Computed values

AuRhSr$_{2}$C (P4/mmm)
functional: PET-OMat-S (machine-learned potential)
elastic constant C44: 13.84 GPa
Poisson's ratio (Hill average): 0.297
longitudinal speed of sound in a polycrystal: 3.784 km/s
transverse speed of sound in a polycrystal: 2.033 km/s
elastic Debye temperature: 236.1 K

KInF3 (R-3)
functional: r2SCAN
lattice constant a: 6.536 Å
lattice constant c: 14.98 Å
density: 3.793 g/cm³
mean distance to the nearest neighbour: 2.255 Å
mean distance from K to its 6 nearest neighbours: 2.739 Å

Ba5Mg4Ga (P4/mmm)
functional: r2SCAN
formation energy: -0.12 eV per atom

Ru$_{6}$TiHfC (F$\bar{4}$3m)
functional: r2SCAN
formation energy: -0.35 eV per atom

CuHfGe$_{2}$ (P4/nmm)
functional: LDA
density of states within about 0.2 eV of the Fermi level: 0.387 states/eV per atom

K$_{2}$Te$_{3}$ (Pnma)
functional: r2SCAN
lattice constant a: 16.28 Å
lattice constant b: 10.16 Å
lattice constant c: 4.696 Å
measured: a = 15.952, b = 10.343, c = 4.645 Å (diffraction, on the paper's own axes)

CoHfGe$_{2}$ (P4/nmm), Ti at the Hf position, 1 in 8
functional: PET-OMat-S (machine-learned potential)
substitution energy: 0.36 eV

ZrSnBr$_{6}$ (R$\bar{3}$)
functional: PET-OMat-S (machine-learned potential)
shear modulus (Hill average): 9.39 GPa
Young's modulus (Hill average): 21.79 GPa
elastic constant C11: 20.71 GPa
elastic constant C12: 0.01 GPa
elastic constant C13: 8.21 GPa
elastic constant C33: 27.23 GPa

Ba5SeS3Te (Cm)
functional: HSE06
energy of mixing from Ba5Se4Te and Ba5S4Te in the I4/m structure: 2.602 meV/atom

vacancy-ordered double perovskite Rb2HfCl6 (Fm-3m), (111) surface, 17.5 Å film
functional: LDA
calculated band gap: 4.00 eV

WVTi$_{3}$C$_{5}$ (R3m), neutral vacant C site (site 1 of 5), 40-atom cell
functional: r2SCAN
mean outward shift of the defect site's first shell of neighbours: 0.108 Å
largest shift of a host atom: 0.158 Å

CaNaP (F$\bar{4}$3m), (110) facet, 14.2 Å film
functional: sX-LDA
calculated smallest direct gap: 1.709 eV

In2GaAl5N8 (Cm)
functional: HSE06
calculated widest gap near the Fermi level: 3.150 eV
calculated gap between filled and empty levels: 3.150 eV

ZnLaPS (R$\bar{3}$m), neutral vacant Zn site, 32-atom cell, from the pure elements
functional: r2SCAN+D3(BJ)
formation energy: 2.58 eV

Ag5Au3CuSn2 (Cm)
functional: PET-OMat-S (machine-learned potential)
shear modulus (Hill average): 12.22 GPa
Young's modulus (Hill average): 34.76 GPa
highest zone-centre vibration of the computed cell: 162.5 cm⁻¹
Poisson's ratio (Hill average): 0.422
longitudinal speed of sound in a polycrystal: 2.853 km/s
transverse speed of sound in a polycrystal: 1.048 km/s

Sn$_{2}$GeSi$_{9}$ (Pmm2), neutral Si antisite on the Ge site, 48-atom cell, from the pure elements
functional: PET-OMat-S (machine-learned potential)
formation energy: -0.01 eV

Ba$_{3}$SiO$_{5}$ (I4/mcm), Sc at the Ba position (10-fold site), 1 in 12
functional: HSE06
calculated widest gap near the Fermi level: 3.668 eV
calculated gap between filled and empty levels: 1.288 eV
net spin moment of the cell: 1 μB
largest spin moment on one atom: 0.069 μB

PdPt$_{4}$CrP (P4/mmm), Ir at the Pt position, 1 in 16
functional: PBEsol+DMFT
largest lasting moment of a d shell in the paramagnet: 3.772 μB
largest instantaneous moment of a d shell: 3.959 μB

SnSr$_{2}$Se$_{4}$ (Ama2), P at the Se position (4-fold site), 1 in 16
functional: r2SCAN+D3(BJ)-ATM
substitution energy: 2.57 eV

AlB$_{6}$P$_{5}$As$_{2}$ (Cm)
functional: PBEsol
density of states within about 0.4 eV of the Fermi level: 0.147 states/eV per atom

InCo$_{4}$O$_{8}$ (F$\bar{4}$3m), (001) facet, 12.2 Å film
functional: PBEsol
net magnetic moment: 0.08 μB per atom

Cu3Au-type SnPt$_{3}$, Be at the Pt position, 16.7% Be
functional: PBEsol
lattice constant a: 4.006 Å
mean distance from the doped site to its 12 nearest neighbours: 2.906 Å
change in volume per atom: -0.010 %

Bi$_{2}$In$_{3}$La (C2/c), (001) facet, 18.4 Å film
functional: r2SCAN+SOC
work function: 3.92 eV

cinnabar CdTe, Mg at the Cd position, 1 in 12
functional: WC
calculated widest gap near the Fermi level: 0.301 eV
calculated gap between filled and empty levels: 0.301 eV
measured: undoped CdTe (phase not stated): band gap 1.5 eV (bulk crystal)

WTi$_{3}$ (Cmcm)
functional: r2SCAN+rVV10
density of states within about 0.4 eV of the Fermi level: 1.410 states/eV per atom

Ru2CoNi2Al3 (R3m)
functional: HSE06
density of states within about 0.4 eV of the Fermi level: 0.327 states/eV per atom
spin polarisation near the Fermi level: -21.93 %
largest spin moment on one atom: 2.304 μB

Pt$_{8}$Cr$_{2}$V (Immm), (001) facet, 17.3 Å film
functional: LDA
net magnetic moment: 0.50 μB per atom

SnZnCuAgTe$_{4}$ (I$\bar{4}$), Ti at the Sn position, 1 in 4
functional: r2SCAN
lattice constant a: 6.251 Å
lattice constant c: 12.30 Å
mean distance from the doped site to its 4 nearest neighbours: 2.647 Å
change in volume per atom: -1.470 %

In$_{2}$La$_{6}$CO (Fm$\bar{3}$m), Si at the C position, 1 in 4
functional: mBEEF
density of states within about 0.4 eV of the Fermi level: 0.560 states/eV per atom

TaKO$_{3}$ (Cmmm), neutral vacant O site (site 3 of 3), 30-atom cell, from the pure elements
functional: r2SCAN+D3(BJ)
formation energy: 6.76 eV

Pt4SSe6Te (Cm), neutral Pt vacancy (site 3 of 4), 24-atom cell
functional: rVV10
density of states within about 0.4 eV of the Fermi level: 0.484 states/eV per atom

AlCoIrMg (F$\bar{4}$3m), (110) facet, 12.6 Å film
functional: PBEsol
net magnetic moment: 0.10 μB per atom